DFT results

Calculations on GaBNSb (P3m1, No. 156) with PET-MAD-S 1.6 (machine-learned potential) yield a bulk modulus B0 of 99 GPa.
With HSE06@PBE, we obtain for Na4MgTe2Cl2 (I4/mmm) a theoretical energy gap of 1.5 eV.
With PET-OMat-S (machine-learned potential), we obtain for Rh3Ir (Pmm2) a ΔHf of 0.0 eV atom⁻¹.
Calculations on Cd3Hg3S3Te2Se (P31m, No. 157) with HSEsol yield a theoretical energy gap of 0.2 eV.
With DFT (PBE), we obtain for TiSi2C3 (P6_3mc, No. 186) (remark: doubtful) an ε(0) of 17.
With DFT-LDA, we obtain for the (11-20) facet of HgGeSb2 (R3m, No. 160) (4.5 Å film) an E_surf of 0.4 J m-2.
With PBE+D3(BJ), we obtain for arsenic on the selenium site (As_Se) in MoTaS3Se (P3m1, No. 156) (1 in 4) a substitution energy E_sub of 1.5 eV.
With DFT (PBEsol), we obtain for Si substituting for Ga (site 2 of 3) in Ga3AlO6 (R3) (1 in 12) a theoretical largest Eg near the Fermi energy of 3.128 eV and a theoretical energy gap between occupied and unoccupied states of 0.000 eV. As measured, Al0.5Ga1.5O3 (alloy, monoclinic beta, C2/m) has a band gap of 5.15 eV (film, XPS energy loss onset).
With GFN1-xTB (tight binding), we obtain for SnSi5C6 (P3m1, No. 156) a theoretical largest Eg near the Fermi energy of 1.978 eV and a theoretical energy gap between occupied and unoccupied states of 1.978 eV.
With DFT (PBE), we obtain for the (110) facet of zinc-blende GaAs (F-43m, No. 216) (10.2 Å film) a theoretical minimum direct energy gap of 0.931 eV. Experimentally, bulk GaAs (cubic, F-43m) has a band gap of 1.42 eV (direct).
With DFT (PBE), we obtain for tin on the aluminum site (Sn_Al) (site 2 of 2) in ordered Sc0.25Al0.75N (Pmm2, No. 25) (1 in 12) a substitution energy E_sub of 4.5 eV.
With DFT (PBE), we obtain for neutral iridium on the aluminum site (Ir_Al) in B2 IrAl (32-atom cell) a D(E) averaged from about 0.4 eV below to about 0.4 eV above EF of 0.360 states/eV per atom.
Calculations on the (110) facet of zinc-blende CdSe (6.5 Å film) with DFT (PBEsol) yield an E_surf of 0.4 J m-2.
With WC, we obtain for the neutral silicon vacancy (V_Si) (site 2 of 3) in PbSiC2 (P3m1, No. 156) (36-atom cell) (remark: doubtful: the moment doesn't fit the electron count, so bands are partly filled on this k-mesh) a net spin magnetisation per cell of 0.691 μB and a maximum spin magnetic moment on a single atom of 0.104 μB.
With BLYP+D3, we obtain for the neutral sulfur vacancy (V_S) (site 3 of 3) in ordered Cd0.25Zn0.75S0.75Se0.25 (Cm, No. 8) (under +1.6% of biaxial strain in the (001) plane (on the ordered crystal's own axes), 32-atom cell, from the pure elements) (remark: doubtful: it includes the strain energy of another functional's geometry) a defect formation enthalpy ΔHf of 3.7 eV.
Calculations on the (11-20) facet of hexagonal ZnTe (P6_3mc, No. 186) (6.5 Å film) with DFT (PBE) yield an E_surf of 0.2 J m-2. In experiments on ZnTe (F-43m), the surface energy is 0.56 J/m² ((110) face, fracture energy, fracture experiments).
Calculations on CaGa3Si (I4mm, No. 107) with PBE+D3 yield a D(E) averaged from about 0.2 eV below to about 0.2 eV above EF of 0.273 states/eV per atom.
With MACE-MPA-0+D3(BJ) (machine-learned potential), we obtain for Cd substituting for Ga in InGaSe2 (P-3m1) (under -1.2% of biaxial strain in the (0001) plane, 1 in 8) a substitution energy E_sub of 0.8 eV.
Calculations on niobium on the hafnium site (Nb_Hf) (site 2 of 3) in ordered Hf0.75Zr0.25S1.75Se0.25 (P1, No. 1) (1 in 6) with MS2 (remark: doubtful) yield a net spin magnetisation per cell of 1 μB and a maximum spin magnetic moment on a single atom of 0.696 μB.
With revPBE+D3(BJ), we obtain for zinc on the gallium site (Zn_Ga) (site 2 of 3) in ordered In0.25Ga0.75S (P3m1, No. 156) (1 in 12) (remark: doubtful) a net spin magnetisation per cell of 0.474 μB and a maximum spin magnetic moment on a single atom of 0.029 μB.
Calculations on the (11-20) facet of InGaAlAs3 (P3m1, No. 156) (8.3 Å film) with HSE06@PBE yield a theoretical minimum direct energy gap of 1.898 eV.
Calculations on the (010) facet of ordered Ge0.5Sn0.5O2 (Cmmm, No. 65) (6.6 Å film) with PBE+D3(BJ) (remark: doubtful: it includes the strain energy of another functional's geometry) yield an E_surf of 1.1 J m-2.
Calculations on silicon on the nitrogen site (Si_N) in AlIn3NSb3 (R3m, No. 160) (under +1.2% of biaxial strain in the (0001) plane (on the ordered crystal's own axes), 1 in 4) with DFT (PBEsol) yield a lattice constant a of 8.587 Å, a lattice parameter c of 10.50 Å, an average distance from the dopant atom to the nearest neighboring atom of 2.505 Å and a relative variation of the volume per atom of 1.816 %.
With PBE+D3(BJ), we obtain for ordered MgI1.25Br0.75 (Cm, No. 8) (remark: doubtful) a reciprocal of the direction-averaged inverse hole effective mass of 0.745 m0.
Calculations on Ge3Sn (P3m1) with optB88-vdW yield a D(E) averaged from about 0.4 eV below to about 0.4 eV above EF of 0.128 states/eV per atom.
With DFT (PBE), we obtain for the (11-20) surface of Ni2Cu (P-3m1) (5.0 Å film) a spin polarization P close to the Fermi level of -75.92 % and a maximum spin magnetic moment on a single atom of 0.648 μB.
Calculations on GaAl3Sb2As2 (Pm) with r2SCAN meta-GGA yield a bulk modulus B0 of 64 GPa.
Calculations on hydrogen on the carbon site (H_C) (site 5 of 5) in C5Si7 (P3m1, No. 156) (20% H) with DFT-LDA yield a D(E) averaged from about 0.4 eV below to about 0.4 eV above EF of 0.120 states/eV per atom.
With HSE06@PBE, we obtain for the (001) surface of CsI (Fm-3m) (15.3 Å film) a theoretical minimum direct energy gap of 4.868 eV. In experiments on bulk CsI (CsCl type, Pm-3m), the band gap is 6.1 eV.
Calculations on TiRu2NbO8 (Cmm2) with DFT (PBEsol) yield a lattice constant a of 6.655 Å, a b-axis lattice constant of 6.714 Å and a lattice parameter c of 5.712 Å.
Calculations on the (11-20) facet of CdZn2S2Se (P3m1, No. 156) (7.9 Å film) with r2SCAN meta-GGA yield an E_surf of 0.3 J m-2.
Calculations on Zr substituting for Hf (site 2 of 2) in HfTaN2 (Amm2) (16.7% Zr) with optB86b-vdW yield a D(E) averaged from about 0.4 eV below to about 0.4 eV above EF of 0.320 states/eV per atom.